Simulation summary

Q: What does HSE06 give for weberite-type Y3TaO7 (No. 20)?
A: The computed electronic band gap is 5.07 eV.

Task: estimate the PBEsol result for tetragonal Ba2ZrHfO6 (No. 123).
Answer: effective mass of electrons 0.48 m₀

Task: estimate the rVV10 result for HfZrSe2Te2 (P2/m) (-2.4% uniaxial strain along [001]).
Answer: electronic density of states near the Fermi level (within about 0.2 eV) 0.180 states/eV per atom, energy relative to the unstrained structure 4.045 meV atom⁻¹ and uniaxial stress σ (positive in tension) -1.862 GPa

Task: estimate the revPBE result for tetragonal K2LiBiCl6 (No. 123).
Answer: hole eff. mass (directional harmonic avg.) 0.222 m₀

Q: What does r²SCAN give for orthorhombic Na2GeS3 (No. 36)?
A: The hole eff. mass (directional harmonic avg.) is 1.362 m₀.

Task: estimate the PBEsol result for hexagonal AuNiO2 (No. 194) (+3% uniaxial deformation along [1-100]).
Answer: total magnetic moment per atom 0.20 μ_B/atom

Task: estimate the PBEsol result for tetragonal ZrSiS (No. 129) (remark: without LO-TO splitting).
Answer: highest Γ-point phonon frequency 367 1/cm
In the lab, it shows a highest zone-centre phonon of 347 cm⁻¹ (tetragonal PbFCl-type, single crystal, 300 K, Raman spectroscopy).

Task: estimate the PBEsol result for trigonal In2GaAs3 (No. 156) (in the In2GaP3 lattice).
Answer: bulk elastic modulus 95 GPa

Q: What does HSE06@PBE give for WSiO4 (P-421m)?
A: The computed direct band gap is 1.162 eV.

Task: estimate the mBJ result for cubic Sc3InN4 (No. 221) (-2.4% equibiaxial strain in (001), other strain components zero) (remark: doubtful: the result may have an error that comes from the set-up or the analysis).
Answer: effective mass of electrons 0.43 m₀

Q: What does HSE06@PBE give for tetragonal MgSnO2 (No. 129)?
A: The computed electronic band gap is 2.11 eV.

Q: What does PBE give for bronze-phase TiO2 (biaxially strained by +3% in the (001) plane) (remark: doubtful)?
A: The hole eff. mass (directional harmonic avg.) is 4.396 m₀.
When unstrained TiO2 (anatase, I41/amd) is measured, the hole mass is 0.8 m_e.